DFT results

Formula; Symmetry; System; Method; Remark; Highest optical phonon frequency at Γ [cm⁻¹]; experiment
Al3PAs2; P3m1; -; PET-MAD-S 1.6+D3(BJ) (machine-learned potential); without LO-TO splitting; 437; -
ordered Ge0.25Si0.75; R3m; ε_biax = +1.5% in the (0001) plane; Tersoff (force field); without LO-TO splitting; 503; Ge0.25Si0.75 (diamond-type random alloy, Fd-3m): highest zone-centre phonon = 502 cm⁻¹ (film, 300 K, Raman scattering)
L12 Pd3Sn; -; uniaxial strain ∥ [111]: +1%, transverse dimensions constant; MACE-MPA-0+D3(BJ) (machine-learned potential); without LO-TO splitting; 207; -
Al3AsSb2; P3m1; -3% biaxial strain in the (11-20) plane; PET-MAD-S 1.6+D3(BJ) (machine-learned potential); without LO-TO splitting; 382; -
LaCoPS; P4/nmm; -; MACE-MPA-0 (machine-learned potential); without LO-TO splitting; 323; -
cubic strontium difluoride; Fm-3m; -; PBEsol; without LO-TO splitting; 284; highest zone-centre phonon = 383 cm⁻¹ (fluorite, 300 K)
GaAlPSb; R3m; ε_biax = +2% in the (0001) plane; PBE; without LO-TO splitting; 337; -
GaAl2; I4/mmm; at 2.5 GPa; PBEsol; without LO-TO splitting; 294; -
Hf2SiN4; Imma; -; PET-OMat-S (machine-learned potential); without LO-TO splitting; 850; -
K2LiFeH6; P4/mmm; -; PBEsol; without LO-TO splitting; 1639; -
AlB3N4; Imm2; 1.5 GPa; GFN1-xTB (tight binding); "doubtful: it relaxed to a cell whose proportions differ from the given one's by over 8%; without LO-TO splitting"; 1454; -
InAlAsSb; Pmm2; ε_biax = +1% in the (001) plane; PBE; without LO-TO splitting; 312; -
FeAuGa2; P4/mmm; -; PBEsol; without LO-TO splitting; 238; -
Sc2InN3; I4/mmm; -; SevenNet-0 (machine-learned potential); without LO-TO splitting; 512; -
Mg3Zn2CdSe6; P31m; -; PBEsol+U; without LO-TO splitting; 289; -
willemite-II trisilicon tetranitride; -; -; LDA; without LO-TO splitting; 933; Si3N4 (beta, P63/m): highest zone-centre phonon = 1045 cm⁻¹ (ceramic, 300 K, micro-Raman)
MgHgZn2Te4; P-4m2; -2.25% [100] uniaxial strain; PBE+D3; without LO-TO splitting; 291; -
ordered KCl0.5Br0.5; R-3m; -; PBEsol; without LO-TO splitting; 150; -
In3SbSe3Te3; Pm; -; r2SCAN+rVV10; without LO-TO splitting; 196; -
w-boron nitride; -; -; PBE; without LO-TO splitting; 1112; BN (hexagonal, AA' stacking, P63/mmc): highest zone-centre phonon = 1366 cm⁻¹ (Raman spectroscopy)
tetragonal rutile tin(IV) oxide; -; -; MACE-MPA-0+D3(BJ) (machine-learned potential); without LO-TO splitting; 727; highest zone-centre phonon = 781 cm⁻¹ (Raman)
AgMg4As3; P-6m2; -; PET-OMAD-S (machine-learned potential); without LO-TO splitting; 321; -
BiFe2AlO6; R3; -; PET-OMat-S (machine-learned potential); without LO-TO splitting; 630; -
rhombohedral tetraaluminium tricarbide; -; (11-20) biaxial strain, ε∥ = +3.6%, ε⊥ = 0; PBE; without LO-TO splitting; 753; Al4C3 (R-3m): highest zone-centre phonon = 864 cm⁻¹ (the highest of six Raman-active modes, at room temperature, by Raman spectroscopy, on a powder)